First-principles data

Task: estimate the r2SCAN+rVV10 result for InGeSbO$_6$ (P321, No. 150).
Answer: mean atomic volume 11 Å³ per atom

Task: estimate the r2SCAN meta-GGA result for Ta$_3$Ti$_2$Hf (P3m1, No. 156).
Answer: mean atomic volume 19 Å³ per atom

Task: estimate the r2SCAN+rVV10 result for Y$_3$Si$_2$Te$_2$ (P-6m2, No. 187).
Answer: mean atomic volume 25 Å³ per atom

Q: What does r2SCAN meta-GGA give for Tc$_2$ScSiC (Cmcm, No. 63)?
A: The mean atomic volume is 14 Å³ per atom.

Task: estimate the r2SCAN meta-GGA result for Ti$_4$Pb$_4$SrBa$_7$O$_{24}$ (Pmm2, No. 25).
Answer: mean atomic volume 14 Å³ per atom

Task: estimate the GGA-PBEsol result for CuZn2GaO4 (Pmn21).
Answer: mean atomic volume 12 Å³ per atom

Q: What does r2SCAN meta-GGA give for SnZr$_2$InTe$_2$ (P-4m2, No. 115)?
A: The mean atomic volume is 24 Å³ per atom.

Q: What does r2SCAN meta-GGA give for HfB (Cmcm, No. 63)?
A: The mean atomic volume is 13 Å³ per atom.

Q: What does r2SCAN meta-GGA give for V5B6 (Amm2)?
A: The mean atomic volume is 9 Å³ per atom.

Q: What does r2SCAN meta-GGA give for Hf$_2$CdCaO$_6$ (Pmc2$_1$, No. 26)?
A: The mean atomic volume is 13 Å³ per atom.

Task: estimate the HSEsol result for Ga$_8$Be$_3$GeSi$_2$B$_2$As$_{16}$ (P-4, No. 81).
Answer: mean atomic volume 20 Å³ per atom

Task: estimate the r2SCAN meta-GGA result for Cu$_2$Ti$_2$Sc$_2$O (I4/mmm, No. 139).
Answer: mean atomic volume 15 Å³ per atom

Task: estimate the r2SCAN meta-GGA result for Re$_2$Ti$_5$B$_6$ (Cmmm, No. 65).
Answer: mean atomic volume 11 Å³ per atom

Task: estimate the r2SCAN meta-GGA result for Zn$_2$LiNa$_3$Si$_2$S$_8$ (P-4, No. 81).
Answer: mean atomic volume 22 Å³ per atom

Task: estimate the r2SCAN meta-GGA result for TaKO$_3$ (Pm-3m, No. 221).
Answer: mean atomic volume 13 Å³ per atom
Experiment gives TaKO3 (Pm-3m) a volume of 12.69 Å³/atom (298 K, diffraction).

Task: estimate the r2SCAN meta-GGA result for cubic ZnS.
Answer: mean atomic volume 20 Å³ per atom
In the lab, ZnS (F-43m) shows a volume of 19.84 Å³/atom (diffraction).

Task: estimate the r2SCAN+rVV10 result for InTe (Fm-3m).
Answer: mean atomic volume 30 Å³ per atom
As measured, it has a volume of 29.22 Å³/atom (diffraction).

Task: estimate the r2SCAN meta-GGA result for Be$_4$RhNi$_4$Si (P4/m, No. 83).
Answer: mean atomic volume 10 Å³ per atom

Q: What does GGA-PBEsol give for YTi2Rh2 (I4/mmm)?
A: The mean atomic volume is 17 Å³ per atom.

Q: What does r2SCAN meta-GGA give for ZnBaO$_2$ (P3$_1$21, No. 152)?
A: The mean atomic volume is 17 Å³ per atom.
In experiments on it, the volume is 17.00 Å³/atom (diffraction).

Task: estimate the r2SCAN meta-GGA result for Sn$_2$Ti$_{10}$N$_5$ (I4/mmm, No. 139).
Answer: mean atomic volume 13 Å³ per atom

Task: estimate the r2SCAN meta-GGA result for CsLaO2 (R-3m).
Answer: mean atomic volume 21 Å³ per atom

Q: What does r2SCAN meta-GGA give for NH4NaLi2Lu3Be2F17 (R3)?
A: The mean atomic volume is 10 Å³ per atom.

Q: What does r2SCAN meta-GGA give for Nb$_2$LuRb$_3$O$_8$ (P-3m1, No. 164)?
A: The mean atomic volume is 18 Å³ per atom.

Q: What does GGA-PBEsol give for Cr$_2$VC$_2$ (Cmcm, No. 63)?
A: The mean atomic volume is 9 Å³ per atom.
When it is measured, the volume is 9.27 Å³/atom (diffraction).

Task: estimate the r2SCAN+rVV10 result for Al$_2$Si$_3$C$_4$O (Cmc2$_1$, No. 36).
Answer: mean atomic volume 11 Å³ per atom

Q: What does r2SCAN meta-GGA give for SnInTe$_2$ (P4/mmm, No. 123)?
A: The mean atomic volume is 31 Å³ per atom.

Q: What does r2SCAN meta-GGA give for Ir$_2$ErCa (P4/mmm, No. 123)?
A: The mean atomic volume is 19 Å³ per atom.

Q: What does r2SCAN meta-GGA give for WV$_2$C$_3$ (P6$_3$/mmc, No. 194)?
A: The mean atomic volume is 9 Å³ per atom.

Task: estimate the r2SCAN meta-GGA result for ScHfIrZn (F-43m).
Answer: mean atomic volume 17 Å³ per atom

Task: estimate the r2SCAN+rVV10 result for KInO2 (R-3m).
Answer: mean atomic volume 14 Å³ per atom

Task: estimate the r2SCAN meta-GGA result for Al$_2$Zr$_5$Sc (P4/mmm, No. 123).
Answer: mean atomic volume 21 Å³ per atom